DFT results

Calculations on Hg₃Ni₄Sn₃ (space group P2/m, No. 10) with r²SCAN yield a D(E) averaged from about 0.2 eV below to about 0.2 eV above E_F of 0.468 states/eV per atom. Calculations on a sheet of Ce₂I₂Te with revPBE yield a D(E) averaged from about 0.2 eV below to about 0.2 eV above E_F of 2.457 states/eV per atom, a spin polarization P close to the Fermi level of 80.83 % and a largest atomic spin magnetic moment of 1.005 μB. With GGA-PBEsol, we obtain for LaSc (space group P4/mmm) (-2% biaxial strain in the (001) plane) a D(E) averaged from about 0.2 eV below to about 0.2 eV above E_F of 1.108 states/eV per atom and an average Fermi velocity of 3.842 10⁵ m/s. Calculations on SSeSn (space group P6₃mc, No. 186) (at 1 GPa) with rev-vdW-DF2 yield a D(E) averaged from about 0.2 eV below to about 0.2 eV above E_F of 0.402 states/eV per atom. With WC, we obtain for Ga₂GeS₄ (space group R3̄m, No. 166) (at 8 GPa) a D(E) averaged from about 0.2 eV below to about 0.2 eV above E_F of 0.167 states/eV per atom. Calculations on ReSe₂Te₂W (space group P6̄m2, No. 187) with GGA-PBEsol yield a D(E) averaged from about 0.2 eV below to about 0.2 eV above E_F of 0.468 states/eV per atom and a largest atomic spin magnetic moment of 0.000 μB. With GGA-PBEsol, we obtain for Si₄TaTi₂W (space group Pmm2, No. 25) (-2% biaxial strain in the (100) plane) a D(E) averaged from about 0.2 eV below to about 0.2 eV above E_F of 0.475 states/eV per atom, a strain-induced change in total energy of 9.061 meV/atom and a mean in-plane normal stress in the tension-positive convention of -4.083 GPa. With vdW-DF-cx, we obtain for Ca₂Se₃Sn₂Te₃ (space group Cm, No. 8) a D(E) averaged from about 0.2 eV below to about 0.2 eV above E_F of 0.195 states/eV per atom. Calculations on Ba2NbTiO6 (space group P4/mmm) with DFT-LDA yield a D(E) averaged from about 0.2 eV below to about 0.2 eV above E_F of 0.189 states/eV per atom. Calculations on AsGaInN (space group P3m1, No. 156) with SCAN yield a D(E) averaged from about 0.2 eV below to about 0.2 eV above E_F of 0.088 states/eV per atom. With r²SCAN, we obtain for Co₃La₂ (space group Cmce, No. 64) (+2% uniaxial strain along [100]) a D(E) averaged from about 0.2 eV below to about 0.2 eV above E_F of 0.853 states/eV per atom, a spin polarization P close to the Fermi level of -20.75 % and a largest atomic spin magnetic moment of 1.639 μB. Experimentally, unstrained Co3La2 (Cmce) has an ordered moment of 0.35 μB (powder, for Co, neutron diffraction). With r²SCAN, we obtain for GePd₂ (space group P6₃/mmc, No. 194) (on the lattice of Pd2Si) a D(E) averaged from about 0.2 eV below to about 0.2 eV above E_F of 0.428 states/eV per atom. With revPBE, we obtain for VMn5Co4 (space group P4/mmm) (remark: doubtful) a D(E) averaged from about 0.2 eV below to about 0.2 eV above E_F of 0.875 states/eV per atom, a spin polarization P close to the Fermi level of 64.78 % and a largest atomic spin magnetic moment of 2.787 μB. Calculations on a sheet of SeSnTe with DFT-LDA yield a D(E) averaged from about 0.2 eV below to about 0.2 eV above E_F of 0.406 states/eV per atom. With DFT-LDA, we obtain for AgMn₆N₂Zn (space group P4/mmm, No. 123) a D(E) averaged from about 0.2 eV below to about 0.2 eV above E_F of 1.010 states/eV per atom, a spin polarization P close to the Fermi level of -14.79 % and a largest atomic spin magnetic moment of 2.680 μB. Calculations on Co₆TiW (space group P4/mmm, No. 123) with GGA-PBEsol yield a D(E) averaged from about 0.2 eV below to about 0.2 eV above E_F of 0.989 states/eV per atom. Calculations on hexagonal close-packed ruthenium (-0.75% biaxial strain in the (10-10) plane) with GGA-PBEsol yield a D(E) averaged from about 0.2 eV below to about 0.2 eV above E_F of 0.775 states/eV per atom, an average Fermi velocity of 6.684 10⁵ m/s, a strain-induced change in total energy of 3.742 meV/atom and a mean in-plane normal stress in the tension-positive convention of -5.828 GPa. Calculations on AgAuIn₂O₄ (space group P6̄m2, No. 187) with GGA-PBEsol (remark: doubtful) yield a D(E) averaged from about 0.2 eV below to about 0.2 eV above E_F of 0.082 states/eV per atom. With GGA-PBE, we obtain for CaCu₂O₄Sr (space group P4/mmm, No. 123) (+1% biaxial strain in the (001) plane, other dimensions held) a D(E) averaged from about 0.2 eV below to about 0.2 eV above E_F of 0.193 states/eV per atom, a strain-induced change in total energy of 3.132 meV/atom and a mean in-plane normal stress in the tension-positive convention of 3.644 GPa. Calculations on Co₃NiSi₄ (space group R3, No. 146) (-1% biaxial strain in the (0001) plane) with WC yield a D(E) averaged from about 0.2 eV below to about 0.2 eV above E_F of 0.393 states/eV per atom. With WC, we obtain for CFe₆Ga₂ (space group P4/mmm, No. 123) (-3.6% biaxial strain in the (100) plane) a D(E) averaged from about 0.2 eV below to about 0.2 eV above E_F of 0.801 states/eV per atom, a spin polarization P close to the Fermi level of -55.88 % and a largest atomic spin magnetic moment of 1.978 μB. With DFT-LDA, we obtain for a sheet of VSnS4 (+0.75% biaxial strain in its plane) a D(E) averaged from about 0.2 eV below to about 0.2 eV above E_F of 0.529 states/eV per atom, a spin polarization P close to the Fermi level of 6.91 %, a largest atomic spin magnetic moment of 0.245 μB, a strain-induced change in total energy of 0.790 meV/atom and an avg. in-plane σ_2D (tension > 0) of 0.637 N/m. With DFT-LDA, we obtain for AsCdFHg (space group P6̄m2, No. 187) a D(E) averaged from about 0.2 eV below to about 0.2 eV above E_F of 0.164 states/eV per atom and an average Fermi velocity of 5.993 10⁵ m/s. With GGA-PBEsol, we obtain for B2 cobalt monosilicide a D(E) averaged from about 0.2 eV below to about 0.2 eV above E_F of 0.887 states/eV per atom, a spin polarization P close to the Fermi level of -53.62 %, a largest atomic spin magnetic moment of 0.481 μB and an energy relative to the P213 phase of 204.9 meV/atom.